DFT (LDA) run on ordered Mg₀.₅Cd₀.₅Te (R3m), neutral antisite Te on the Mg sublattice (TeMg), 28-atom host supercell, chemical potentials taken from the elemental phases (remark: doubtful: it includes the strain energy of another functional's geometry) finished: formation energy E_f = 2.97 eV
PBE+D3(BJ) run on ordered NbBr₁.₅Cl₂.₅ (P1) finished: density = 3.812 g/cm³, mean nearest-neighbour distance = 2.439 angstrom, a = 6.876 angstrom, unit-cell parameter b = 6.879 angstrom, lattice parameter c = 7.223 angstrom, mean Cl NN distance = 2.450 angstrom
rigid-ion Morse (force field) run on MgGeO₃ (C2/m), (100) surface, 18.5 Å thin film finished: surface energy per unit area = 0.71 J/m^2
DFT (r2SCAN) run on molybdenum iridium oxide Mo₃IrO₈ (P2/m) finished: atomic volume = 11.2 Å3/atom
MEAM (force field) run on MnFeNi intermetallic (P3m1), (112̄0) surface, 4.9 Å thin film finished: surface energy per unit area = 1.92 J/m^2
PBEsol+D3 run on alpha-CuInSe₂, (110) surface, 8.3 Å thin film finished: IP = 5.06 eV; vs measured: CuInSe2 (I-42d): ionisation energy = 5.65 eV (single crystal, (011) face, photoelectron spectroscopy)
DFT-PBEsol run on potassium zinc arsenide K₄ZnAs₂ (R3̄m) finished: atomic volume = 35.2 Å3/atom; vs measured: volume = 36.67 Å³/atom (293 K, diffraction)
DFT-PBEsol run on CoNiCu intermetallic, thin (100)-oriented layer, t_film ≈ 12 Å, surface ∥ parent {0001}_hex finished: electronic density of states near the Fermi level (within about 0.2 eV) = 1.127 states/eV per atom, spin polarization near E_F = -68.15 %, largest single-site spin moment (m_max) = 1.718 μ_B